W<sub>2</sub>Mo<sub>3</sub>Se<sub>10</sub>, freestanding sheet; PBEsol; ionization potential (IP) 5.3 eV
Rh2In3 [P-3m1], (0001) surface, 21.9 Å film; r²SCAN+SOC; E<sub>surf</sub> 1.0 J/m2
K5AuO2Te [P4/mmm], neutral Te vacancy, 36-atom cell, from the pure elements; MACE-MPA-0+D3(BJ) (machine-learned potential); E<sub>f</sub> 3.5 eV
Zn<sub>2</sub>GaPN<sub>4</sub> [No. 31]; PBEsol; calculated energy band gap 2.2 eV
Ag<sub>2</sub>Cu [No. 129], Pt<sub>Ag</sub> center (13-fold site), site fraction 1/16; r²SCAN+SOC; mean density of states in a window of roughly ±0.4 eV centred on E<sub>F</sub> 0.277 states/eV per atom
BaPt<sub>2</sub>As<sub>2</sub> [No. 139], neutral H<sub>i</sub> center, relative to the pure elements, supercell of 25 atoms; PBEsol; E<sub>f</sub> -0.4 eV
Cr<sub>2</sub>TeO<sub>6</sub>, (001)-oriented film, thickness t ≈ 9 Å; LDA; ionization potential (IP) 6.6 eV
MnSb<sub>2</sub> [No. 205]; BEEF-vdW; mean density of states in a window of roughly ±0.4 eV centred on E<sub>F</sub> 0.484 states/eV per atom; DOS spin polarization near E<sub>F</sub> -27.26 %; maximum spin magnetic moment on a single atom 3.129 Bohr magnetons; vs observed: MnSb2 (Pnnm): ordered moment = 2.7 μB (for Mn, 4 K, powder neutron diffraction)
La2Rh3Ge [R-3m], In substituting for Ge, 1 in 4; r2SCAN; unit-cell parameter a 5.764 Å; lattice parameter c 12.10 Å; doped-site bond distance d<sub>avg</sub>, averaged over the 6 nearest neighbours 2.702 Å; change in cell volume per atom 1.972 %
Sr<sub>2</sub>Sn<sub>2</sub>Bi [No. 65], (110) surface, 13.1 Å thick layer; v2-sregTM; mean density of states in a window of roughly ±0.2 eV centred on E<sub>F</sub> 0.419 states/eV per atom
Sc<sub>2</sub>O<sub>2</sub>ClBr [No. 25], freestanding sheet, 2L; N12; directionally averaged hole effective mass (harmonic mean) 1.222 m₀
Ga<sub>3</sub>AlN<sub>4</sub> [No. 160], neutral Va<sub>Ga</sub> center (site 3 of 3), relative to the pure elements, supercell of 32 atoms; vdW-DF (remark: doubtful: it includes the strain energy of another functional's geometry); E<sub>f</sub> 6.6 eV
YbAuIn<sub>2</sub> [No. 63], (001) surface, 11.3 Å thick layer; HSE06 (remark: doubtful: it includes the strain energy of another functional's geometry); E<sub>surf</sub> 1.0 J/m2
PtNiAl<sub>2</sub> [No. 225], (110) surface, 8.4 Å thick layer; PBEsol; vacuum work function 4.8 eV
CoSe2, (001) film, about 10 Å thick, with Te for the outermost Se; HSE06; vacuum work function 5.4 eV
Ni<sub>2</sub>Zn<sub>2</sub>Ge [No. 164], (10-10) surface, 13.6 Å thick layer; PBEsol+DMFT; maximum PM-phase persistent d-shell moment 0.055 Bohr magnetons; largest unscreened (instantaneous) d-shell local moment 0.934 Bohr magnetons; quasiparticle mass renormalization 1.178
Mn<sub>3</sub>Ge [No. 223]; PET-OMat-S (machine-learned potential); mean atomic volume 12 A^3/atom
monoclinic NaSbS2 [C2/c], (001) surface, 5.7 Å film; r2SCAN; calculated energy band gap 1.4 eV; vs observed: bulk NaSbS2 (monoclinic, C2/c): band gap = 1.73 eV (powder, 300 K, UV-Vis diffuse reflectance)
Ba3LaTi4O12 [P4/mmm]; PBEsol; mean density of states in a window of roughly ±0.4 eV centred on E<sub>F</sub> 0.187 states/eV per atom
X1-Lu<sub>2</sub>SiO<sub>5</sub>, Co<sub>Si</sub> center, site fraction 1/4; HSE06; calculated HOMO-LUMO energy gap ΔE<sub>HL</sub> 2.531 eV; total magnetic moment per cell 5 Bohr magnetons; maximum spin magnetic moment on a single atom 3.205 Bohr magnetons
Pb3ZnSTe3 [Amm2], Cl substituting for S, 1 in 4; HSE06; calculated widest band gap in the vicinity of the Fermi level 1.286 eV; calculated HOMO-LUMO energy gap ΔE<sub>HL</sub> 0.000 eV
Pt<sub>8</sub>Ga [No. 139], Ir<sub>Pt</sub> center (next to 2 Ga and 10 Pt), site fraction 1/24; r2SCAN (remark: doubtful); ΔE<sub>sub</sub> 0.5 eV
InNbO4 [P2/c], Cd substituting for Nb, 1 in 4; PBEsol; total magnetic moment per cell 3 Bohr magnetons; maximum spin magnetic moment on a single atom 0.492 Bohr magnetons
BeGaAlSe<sub>4</sub> [No. 82], neutral Va<sub>Be</sub> center, relative to the pure elements, supercell of 56 atoms; r2SCAN; E<sub>f</sub> 3.3 eV